Simulation summary

Formula & Space group & System & Functional & net magnetic moment μ [μ_B/atom] & measured \\
\hline
monoclinic Au4HfMn & No. 12 & sheared by +1.5% between the [010] and [100] axes & HISS & 0.8 & - \\
FePt & P4/nmm & - & PBEsol+SOC & 1.5 & FePt (P4/mmm): saturation moment per atom = 1.7 μB (magnetization) \\
tetragonal CoNi2PtSi2 & No. 99 & in the PtPdNi2Si2 lattice & LDA & 0.0 & - \\
tetragonal Au2Ti & No. 139 & - & MS1 & 0.2 & - \\
orthorhombic Co2LaMn2Sb4Y & No. 21 & - & PBEsol+SOC & 0.7 & - \\
hexagonal B4Co6GdLa & No. 191 & - & HISS & 0.8 & - \\
Fe3Ni4Ge & P4/mmm & at 8 GPa & vdW-DF2 & 1.2 & - \\
orthorhombic CoHf2IrSi4Zr2 & No. 21 & - & BEEF-vdW & 0.1 & - \\